Calculated properties

As measured, GaN (P63mc) has a volume of 11.52 Å³/atom (diffraction).
Task: estimate the GFN1-xTB (tight binding) result for GaN [P63/mmc].
Answer: cell volume per atom 11.3 Å³/atom

In experiments on FeSmO3 (Pnma), the volume is 11.64 Å³/atom (296 K, diffraction).
Task: estimate the PBE+U result for orthoferrite FeSmO3.
Answer: cell volume per atom 12.0 Å³/atom

Q: What does hybrid DFT (HSE06) give for AlGaIn2As4 [Pmm2]?
A: The calculated energy band gap is 1.13 eV.

As measured, ZrO2 (monoclinic, P21/c) has a highest zone-centre phonon of 757 cm⁻¹ (highest Raman-active mode, Raman spectroscopy).
Q: What does MACE-MPA-0 (machine-learned potential) give for rutile-type ZrO2 (remark: without LO-TO splitting)?
A: The highest optical phonon frequency at Γ is 721 cm-1.

Q: What does r2SCAN+rVV10 give for NbTaSi2 [P4/mmm] (on the lattice of HfTaSi2)?
A: The N(E) within ~0.2 eV of EF is 0.616 states/eV per atom and the avg. Fermi velocity vF is 5.754 10⁵ m/s.

Q: What does DFT (PBE) give for ZnFe2Dy2 [Fdd2]?
A: The E_f is -0.03 eV atom⁻¹.

Q: What does PBE+D3(BJ) give for Al2NP [R3m] (-1% biaxial strain in the (0001) plane)?
A: The cell volume per atom is 14.6 Å³/atom.

Task: estimate the PET-OMat-S (machine-learned potential) result for AgSe3 [Im-3m] (remark: without LO-TO splitting).
Answer: highest optical phonon frequency at Γ 134 cm-1

Q: What does SevenNet-l3i5 (machine-learned potential) give for a 2D sheet of MoS2 (-0.8% uniaxial strain in its plane, at right angles to a shortest lattice vector)?
A: The lowest optical phonon frequency at Γ (imaginary shown as negative) is 245.2 cm-1.

Experimentally, SnTe (Fm-3m) has a volume of 31.55 Å³/atom (diffraction).
Q: What does DFT-LDA give for SnTe [Pnma]?
A: The cell volume per atom is 30.4 Å³/atom.

Q: What does DFT (r2SCAN) give for Cu2F3 [R-3c]?
A: The N(E) within ~0.2 eV of EF is 0.842 states/eV per atom, the near-EF spin polarization is -100 % and the maximum site-projected spin moment is 0.425 Bohr magnetons.

Experimentally, CaTeO3 (P-1) has a volume of 16.44 Å³/atom (250 K, diffraction).
Task: estimate the DFT (PBEsol) result for CaTeO3 [P21/m].
Answer: cell volume per atom 15.2 Å³/atom

Task: estimate the SevenNet-0+D3(BJ) (machine-learned potential) result for TaZnSbO6 [F-43m].
Answer: E_f -1.70 eV atom⁻¹

Q: What does DFT (PBEsol) give for ZnCdTe2 [R3m] (remark: without LO-TO splitting)?
A: The highest optical phonon frequency at Γ is 182 cm-1.

In experiments on unstrained AlLaO3 (perovskite, R-3c), the band gap is 5.6 eV.
Q: What does GW (G0W0 from PBE) give for cubic perovskite AlLaO3 (+2% uniaxial strain along [110], other dimensions held)?
A: The calculated energy band gap is 4.52 eV.

Task: estimate the HSE06@PBE result for Al2GaB3N6 [Cm] (+3% uniaxial strain along [100]).
Answer: calculated lowest direct band-gap energy E_dir 5.302 eV